trigonal MgZnO$_{2}$ [P3m1, #156], (11-20) surface, d$_{slab}$ = 6.6 Å | HSE06@PBE | theoretical band gap: 3.8 eV; vs measured: MgZnO2 (alloy, P63mc): band gap = 4.5 eV (film)
rhombohedral LiVOS [R3m, #160], (11-20) surface, d$_{slab}$ = 8.9 Å | PBEsol (remark: doubtful: the cells may differ in a second way, such as a distortion that only some of them made, so their differences needn't come from the stated change) | ionization energy: 4.1 eV
Al3N2P [P3m1], neutral H interstitial, 24-atom cell | PBE | largest shift of a host atom: 0.174 Å
TaTi2SnSe8 [P2/m], neutral Li interstitial, 24-atom cell, from the pure elements | PBE+D3(BJ) | formation energy: -1.9 eV
Hf4CN3 [Pm-3m] | PET-MAD-S 1.6 (machine-learned potential) | elastic Debye temperature: 490.8 K
hexagonal Ni$_{3}$InBi [P-6m2, #187], neutral nickel-on-indium antisite defect, calculated in a cell of 30 atoms | LDA | density of states within about 0.4 eV of the Fermi level: 0.890 states/eV per atom | net spin moment of the cell: 0.000 μB | largest spin moment on one atom: 0.000 μB
monoclinic In$_{2}$GaAl$_{2}$P$_{5}$ [Cm, #8], neutral indium vacancy (site 2 of 2), calculated in a cell of 30 atoms | PBEsol (remark: doubtful) | net spin moment of the cell: 0.405 μB | largest spin moment on one atom: 0.085 μB
Li4MgHg2Ge [R3m], (11-20) surface, 4.6 Å film | r²SCAN+SOC | density of states within about 0.2 eV of the Fermi level: 0.335 states/eV per atom